Calculations on As substituting for O in NiO in R-3m (1 in 14) with PBEsol yield a length of lattice vector a of 2.970 angstrom, a lattice constant c of 7.177 angstrom, a mean dopant–neighbour distance over the 6 closest atoms of 2.237 angstrom and a ΔV_atom/V_atom of 4.525 %. With PBEsol, we obtain for NiFe in P4/nmm, tetragonal a length of lattice vector a of 2.453 angstrom, a lattice constant c of 7.193 angstrom, a crystal density of 8.792 g/cm³, an average nearest-neighbor distance of 2.453 angstrom and a shortest interatomic distance d_min of 2.453 angstrom. In experiments on NiFe (tetrataenite, P4/mmm), the density is 8.275 g/cm³ (calculated from cell). With r2SCAN, we obtain for ReO3-type AlF3 a length of lattice vector a of 3.595 angstrom. Calculations on YTaN2(0 1 0) surface in Pnma, orthorhombic (8.0 Å slab) with HSE12s+SOC (remark: doubtful: it includes the strain energy of another functional's geometry) yield a surface formation energy of 2.1 J/m2. With LDA, we obtain for the (100) surface of HfCrN in P4/nmm (9.3 Å film) (remark: doubtful: it includes the strain energy of another functional's geometry) a surface formation energy of 3.6 J/m2. With r2SCAN50, we obtain for chalcopyrite AgAlS2 in I-42d a calculated widest DOS gap near the Fermi level EF of 5.976 eV and a calculated energy of the lowest unoccupied state relative to the highest occupied state of 5.976 eV. Experimentally, it has a band gap of 3.13 eV (single crystal, room-temperature gap). With SevenNet-l3i5 (machine-learned potential), we obtain for BaAg2GeS4 in I-42m, tetragonal an enthalpy of formation of -0.8 eV atom⁻¹. With PBEsol, we obtain for a neutral niobium vacancy in NbCoAs in Pnma, orthorhombic (24 atoms/cell) a density of states within about 0.4 eV of the Fermi energy of 0.671 states/eV per atom. With MACE-MPA-0 (machine-learned potential), we obtain for CaCuAs in P-62m, hexagonal (remark: without LO-TO splitting) a highest optical phonon frequency at Γ of 262 cm⁻¹. Calculations on Zr5Fe4Co in P4/mmm, tetragonal with EAM (force field) yield a cell volume per atom of 16 Å3/atom. Calculations on SrPt2Si in P6222 with PBEsol yield a density of states within about 0.4 eV of the Fermi energy of 0.387 states/eV per atom, a polycrystalline shear modulus in the Voigt-Reuss-Hill approximation of 38.27 GPa, a Hill Young's modulus EH of 104.1 GPa, a C11 of 175.5 GPa, a C12 of 97.49 GPa and a C13 of 109.2 GPa. With HSE06, we obtain for Y substituting for Ba in cubic perovskite BaNbO3 in Pm-3m (1 in 8) (remark: doubtful) a density of states within about 0.4 eV of the Fermi energy of 0.247 states/eV per atom. With LDA, we obtain for a (100)-oriented film of CoSn2 (~13 Å thick) a density of states within about 0.2 eV of the Fermi energy of 0.713 states/eV per atom. Calculations on Ga5P4Sb in Cm, monoclinic with SevenNet-0 (machine-learned potential) (remark: without LO-TO splitting) yield a highest optical phonon frequency at Γ of 340 cm⁻¹. Calculations on a neutral Ge vacancy (site 2 of 3) in SnGe in P-6m2 (36-atom cell, Ge-rich) with r2SCAN (remark: doubtful) yield an E_form of 1.8 eV. Calculations on the (100) surface of PtAu in Cmmm (8.3 Å film) with LDA yield a WF of 5.3 eV.